Sr₂Au₂Bi (space group P4/mbm, tetragonal); HSE06; atomic volume: 29 Å³ per atom
CuGe (space group Immm, orthorhombic); PBEsol; atomic volume: 15 Å³ per atom
Sc₂NiB₄ (space group Ibam, orthorhombic), on the lattice of Sc2NiC4; r2SCAN; mean density of states in a window of roughly ±0.4 eV centred on E_F: 0.423 states/eV per atom
MgSc₂GeO₆ (space group R3, rhombohedral); PBEsol; static ε_r: 15
BiAsTe₃ (space group C2/m, monoclinic); B3PW91; theoretical E_g: 0.9 eV
Tl₃Na₆SbAs₂O₁₂ (space group I222, orthorhombic); mBJ; theoretical minimum direct band gap: 4.307 eV
KBi₂NbS₆ (space group C2/m, monoclinic); PBEsol; mean first-shell distance ⟨R⟩ for the S site: 2.887 Å
Sn₂Si₅C₄Ge₃ (space group R3m, rhombohedral), at 1 GPa; LDA; mean density of states in a window of roughly ±0.4 eV centred on E_F: 0.191 states/eV per atom
Ge6H14O5 (space group C2), at 3 GPa; rVV10; atomic volume: 11 Å³ per atom
Sr2Rh4NiSb3 (space group P-4m2); PBEsol; net spin moment: 0.1 Bohr magnetons per atom
KH₂PO₃S (space group Cm, monoclinic); PET-OMat-S (machine-learned potential); atomic volume: 15 Å³ per atom [experimental value: volume = 14.40 Å³/atom (293 K, diffraction)]
LiHfRhPb (space group F4̄3m, cubic); HSE06; theoretical minimum direct band gap: 2.071 eV; Hill-averaged shear modulus G_H: 62.85 GPa; Young's modulus (Voigt–Reuss–Hill average): 162.8 GPa; C11: 186.9 GPa; C12: 105.6 GPa; C44: 84.16 GPa
MnRh (space group Pm3̄m, cubic), spins up-up-down; r2SCAN; net spin moment: 0.8 Bohr magnetons per atom
GaScAl₂N₄ (space group I4̄m2, tetragonal); HSE06; density: 4.965 g/cm^3; mean nearest-neighbour distance: 2.020 Å; lattice parameter a: 4.259 Å; unit cell dimension c: 8.285 Å; Ga-site bond length averaged over the 6 nearest neighbours: 2.133 Å
V₄Mn₃ (space group R3̄m, rhombohedral); MACE-MPA-0 (machine-learned potential); frequency of the lowest Γ-point optical mode (negative values denote imaginary frequencies): 178.0 cm^-1
Pt₃Cu₂ (space group R3̄m, rhombohedral), at 20 GPa; HISS; theoretical E_g: 0.0 eV